Formula; System; experiment; Theory; Remark; Maximum zone-center phonon frequency (no LO-TO splitting) [cm⁻¹]
willemite-II N4Si3; at 16 gigapascals; N4Si3 (beta, P63/m) at ambient pressure: highest zone-centre phonon = 1045 cm⁻¹ (ceramic, 300 K, micro-Raman); GFN1-xTB (tight binding); without LO-TO splitting; 839